Computed values

Task: estimate the HSE result for ZnCdCa2Se2S2 [C2].
Answer: average volume per atom 28.4 Å³/atom

Q: What does HSE give for CuMo2C [P6_3/mmc]?
A: The density of states within about 0.2 eV of the Fermi energy is 0.395 states/eV per atom.

Q: What does rVV10 give for ZnCd3At8 [P-3m1]?
A: The c33 is 27.63 GPa, the c44 is 4.56 GPa, the ω_max(Γ) of the simulation cell is 118.4 cm⁻¹, the ΔH_mix relative to CdAt2 (P-3m1) and ZnAt2 (P-3m1) is 3.925 meV/atom and the Poisson's ratio (Voigt–Reuss–Hill average) is 0.338.

Q: What does HSE give for BiSc4Sb3Se4 [I4mm]?
A: The calculated bandgap is 0.00 eV.

Q: What does PBEsol+SOC give for SnRe3Ge2 [P6/mmm] (on the lattice of Mn3SnGe2)?
A: The calculated bandgap is 0.00 eV.

Q: What does GGA-PBEsol give for β-strontium cyanamide (at 4 GPa)?
A: The hole effective mass (harmonic mean over directions) is 0.806 m0.

Task: estimate the HSE result for In3Zr5 [Cmmm] (on the lattice of Ti5In3).
Answer: density of states within about 0.2 eV of the Fermi energy 0.501 states/eV per atom

Q: What does rVV10 give for ZnCuSb [Cmcm]?
A: The lowest ω_opt(Γ) (< 0 if imaginary) is 47.00 cm⁻¹.

Q: What does PET-OMat-S (machine-learned potential) give for In3NiCo2 [C2/m] (remark: without LO-TO splitting)?
A: The maximum zone-center phonon frequency (no LO-TO splitting) is 212 cm⁻¹.

As measured, TiN (Fm-3m) has a volume of 9.49 Å³/atom (diffraction).
Task: estimate the HISS result for titanium nitride [P-62m].
Answer: average volume per atom 10.2 Å³/atom

Q: What does PET-MAD-S 1.6+D3(BJ) (machine-learned potential) give for InGa4N5 [R3m]?
A: The shear modulus (VRH average) is 91.70 GPa, the E_VRH is 235.0 GPa, the c11 is 326.8 GPa, the c12 is 111.2 GPa, the c13 is 88.62 GPa and the c33 is 383.4 GPa.

Task: estimate the r²SCAN result for SrO2 [Immm] (on the lattice of CaO2).
Answer: lowest ω_opt(Γ) (< 0 if imaginary) 247.0 cm⁻¹

Task: estimate the r²SCAN result for NiMo [P4/mmm] (on the lattice of MoIr) (remark: doubtful: the cells may be in different spin or electronic states, so their differences needn't come from the stated change).
Answer: lowest ω_opt(Γ) (< 0 if imaginary) 133.9 cm⁻¹

Q: What does PBEsol+D3 give for Bi2Sr2Ba2O [I4/mmm]?
A: The formation energy from the elements is -1.57 eV atom⁻¹.

Q: What does HSE give for AlWTi [I4mm]?
A: The K0 is 173 GPa.

Q: What does HSE give for Cd2CaCs2S4 [C2/m] (on the lattice of Cs2CaCd2Se4)?
A: The calculated bandgap is 2.80 eV.